First-principles data

(100) ordered Hf0.4Zr0.6C surface (space group C2/m), thickness t = 14.2 Å
functional: DFT-PBEsol
calculated band gap Eg: 0.00 eV

Ni3CuSr4Ge2Si2 (space group Fmm2)
functional: optPBE-vdW
remark: doubtful: it relaxed to a cell whose proportions differ from the given one's by over 8%
calculated band gap Eg: 0.00 eV

CsNa2TaS4 (cesium sodium tantalum sulfide) (space group I-42m)
functional: DFT-r2SCAN
calculated band gap Eg: 2.94 eV

Ge9C (space group Cm)
functional: DFT-HSE06
calculated band gap Eg: 0.00 eV

Ti2Rh3Cu (space group P-3m1), (10-10) surface, 11.1 Å film
functional: HISS
calculated band gap Eg: 0.00 eV

(0001) intermetallic Mg3YSc3 surface (space group P63/m), thickness t = 13.1 Å
functional: HSE03
calculated band gap Eg: 0.00 eV

intermetallic Pd8In, film, in (110) orientation,, approx. thickness: 12 Å, orientation: {100} (parent cubic basis), substitution: Cu for outermost Pd
functional: DFT-HSE06
calculated band gap Eg: 0.00 eV

ordered Sn0.5Ge0.5S0.5Se1.5 (space group P21/m)
functional: HSE06+D3
calculated band gap Eg: 0.90 eV

ordered PbTe0.5S0.5 (space group Pmmm)
functional: DFT-HSE06
calculated band gap Eg: 0.67 eV

(001) alpha-PbCl2 surface, thickness t = 10.0 Å
functional: DFT-PBEsol
calculated band gap Eg: 2.68 eV
experiment: PbCl2 (Pnma): band gap = 4.86 eV (probably a direct gap, at an unstated temperature, from optical spectra, on microcrystals embedded in NaCl)

Sr2NiGe (strontium nickel germanide) (space group R3m), (11-20) face, thickness t = 4.2 Å
functional: HSEsol
calculated band gap Eg: 0.00 eV

Y2ScCu3 (space group P4/mmm)
functional: DFT-HSE06
calculated band gap Eg: 0.00 eV

Mg4AuCu2Al (space group C2/m)
functional: HISS
calculated band gap Eg: 0.00 eV

TiMo3 (space group Cmmm), (010) surface, 11.2 Å film
functional: HSEsol
calculated band gap Eg: 0.00 eV

(001) intermetallic VMo11 surface (space group Immm), thickness t = 19.8 Å
functional: HSEsol
calculated band gap Eg: 0.00 eV

(100) intermetallic Pt4Pd3 surface (space group Immm), thickness t = 4.1 Å
functional: DFT-HSE06
calculated band gap Eg: 0.00 eV